First-principles data

At the r2SCAN, of the electrons alone, at long wavelengths level, silver tantalate (AgTaO3) in P-1, No. 2 shows a refr. index of 2.267 and a birefringence Δn of 0.184.

According to r²SCAN, Tl2Mn2ThSe5 in C2/m, No. 12 has a density of 6.51 g cm⁻³ and an E_coh per atom of 4.04 eV atom⁻¹.

According to r2SCAN+rVV10, Cs2BiF5 in P4/mmm, No. 123 has a magnetization M of 0.00 μ_B/atom.

At the r²SCAN level, LiSc3O4 in Pm-3m shows a spin polarization P of the electric current (P < 0 for minority spin) of 0.0 %, a lowest plasma frequency ωp along any direction of 5.62 eV, a largest principal plasma frequency of 5.62 eV, a ρλ figure of merit of 12.2 10⁻¹⁶ Ω m², a ρλ along the best axis of 12.2 10⁻¹⁶ Ω m² and a resistivity scaling figure of merit ρ0 × λ (worst axis) of 12.2 10⁻¹⁶ Ω m².

At the r2SCAN+rVV10 level, CsSiCl3 in R3m, No. 160 shows a V/N of 31.2 Å^3/atom.

According to optB86b-vdW, aluminum thiophosphate (AlPS4) in Cmcm, No. 63 has a V/N of 22.4 Å^3/atom. As measured, AlPS4 (P222) has a volume of 23.99 Å³/atom (diffraction).

At the r²SCAN level, Na2HfWO6 in R-3, No. 148 shows an average electron effective mass of 0.59 m_e.

At the r²SCAN level, Na3Sc(BO3)2 in P-1, No. 2 shows a density of 2.90 g cm⁻³ and an E_coh per atom of 5.73 eV atom⁻¹.